- MgSc$_2$HfO$_6$ [R3]: SCAN formation energy -3.72 eV per atom
- strontium monoaluminate [P2$_1$/m]: HSE06 formation energy -3.14 eV per atom; vs experimental value: SrAl2O4 (P21): formation enthalpy = -2325 kJ/mol (298 K, Barin's thermochemical tables)
- RbCdCO3F [P-6m2]: PBEsol+D3(BJ) formation energy -1.84 eV per atom
- Mg$_2$HgZn$_2$Te$_5$ [I$\bar{4}$m2]: HSE06 (remark: doubtful: it includes the strain energy of another functional's geometry) formation energy -0.70 eV per atom